DFT-r2SCAN run on BaPbTi2O6 (space group Pmm2), -1% uniaxial strain along [001] (remark: doubtful) finished: hole effective mass (harmonic mean over directions) = 0.904 m₀
revPBE run on Co (space group Fm-3m) finished: average volume per atom = 11.1 Å³/atom; vs expt.: volume 11.13 Å³/atom (291 K, diffraction)
EAM (force field) run on Zr2Ta (space group P3m1) finished: elastic stiffness coefficient c44 = 37.04 GPa
DFT-PBEsol run on CaAl2S4 (space group Fd-3m) finished: average volume per atom = 20.7 Å³/atom